Al1 V5 (C2/m)
functional: BEEF-vdW
volume: 13.8 Å3/atom

C20H10F8O4 (P-1)
functional: LDA
volume: 9.6 Å3/atom
experiment: volume 11.25 Å³/atom (203 K, diffraction)

C10H4Cl5NO2S (P-1)
functional: rev-vdW-DF2
volume: 14.9 Å3/atom
experiment: volume 15.86 Å³/atom (294 K, diffraction)

CoNi5 (P2/m), +1.5% biaxial strain in the (100) plane
functional: GGA-PBEsol
volume: 10.6 Å3/atom